Calculated properties

sodium peroxide (NaO) (P63/mmc) by r2SCAN+D4 => volume 12.1 Å³ per atom; vs measured: NaO (P-62m): volume = 12.40 Å³/atom (diffraction)
Y8P4Te3Se (Imm2) by PET-MAD-S 1.6 (machine-learned potential) => volume 25.7 Å³ per atom
MnVB6 (Cm) by DFT (r2SCAN) => volume 7.5 Å³ per atom
Rb2Be8AsP5 (P2/m) by DFT (r2SCAN) => volume 16.6 Å³ per atom
tetragonal VIr by DFT-PBEsol => volume 13.5 Å³ per atom; vs measured: volume = 13.79 Å³/atom (diffraction)
CrB-type ScSi (Cmcm) by DFT (r2SCAN) => volume 18.1 Å³ per atom
RaGa2Br6 (R3) by r2SCAN+D3(BJ)+SOC => volume 36.9 Å³ per atom
CaCd3Zn2N2As2 (Pm) by PET-MAD-S 1.6 (machine-learned potential) => volume 18.0 Å³ per atom
Fe2Co3Pt5 (P4/mmm) by DFT (r2SCAN) => volume 13.6 Å³ per atom
MnFe3PtPd (Pmm2) by DFT (r2SCAN) => volume 13.7 Å³ per atom
Cs3K3TeS2Se3 (R3) by DFT-PBEsol => volume 38.4 Å³ per atom
lead(II) selenide (PbSe) (P63/mmc) by MACE-MPA-0 (machine-learned potential) => volume 30.5 Å³ per atom; vs measured: PbSe (Fm-3m): volume = 28.67 Å³/atom (298 K, diffraction)
Cs2TcBr6 (Fm-3m) by PET-OMat-S (machine-learned potential) => volume 38.0 Å³ per atom
Hf5Fe4Cu (P4/mmm) by PET-OMat-S (machine-learned potential) => volume 15.7 Å³ per atom
TiZn3 (P63/mmc) by DFT (r2SCAN) => volume 14.4 Å³ per atom; vs measured: TiZn3 (Pm-3m): volume = 15.20 Å³/atom (diffraction)
scandium oxyiodide (ScOI) (C2/m) by rVV10 => volume 22.7 Å³ per atom
In3AlGa2As3Sb3 (P31m) by vdW-DF2 => volume 32.9 Å³ per atom
UReO6 (P4/mmm) by DFT (r2SCAN) => volume 15.6 Å³ per atom
Cu4Pd2Co8NiPt (I4/mmm) by MACE-MPA-0 (machine-learned potential) => volume 12.1 Å³ per atom
Sc8C2Bi3Pb (Amm2) by DFT-PBEsol (remark: doubtful: it relaxed to a cell whose proportions differ from the given one's by over 8%) => volume 21.2 Å³ per atom
Ba7Sb4O (C2/m) by SevenNet-l3i5 (machine-learned potential) => volume 44.6 Å³ per atom
WRu3 (I4/mmm) by r2SCAN+SOC => volume 14.1 Å³ per atom
CaThBr6 (Pmma) by r2SCAN+D3(BJ) => volume 29.2 Å³ per atom
YNbAsO (P4/nmm) by SevenNet-0 (machine-learned potential) => volume 18.0 Å³ per atom